- Hf2Ta3 (C2/m, monoclinic): PET-OMAD-S (machine-learned potential) shear modulus (Hill average) 27.76 GPa, Young's modulus (Hill average) 77.74 GPa, Poisson's ratio (Hill average) 0.400, longitudinal speed of sound in a polycrystal 3.261 km/s, transverse speed of sound in a polycrystal 1.329 km/s, elastic Debye temperature 167.8 K; vs observed: Hf2Ta3 (alloy, Im-3m): Debye temperature = 170.9 K (calorimetric, T^3 term of low-temperature heat capacity)
- TaSi2C3 (P3m1, trigonal): PET-OMat-S (machine-learned potential) volume 11.7 Å³/atom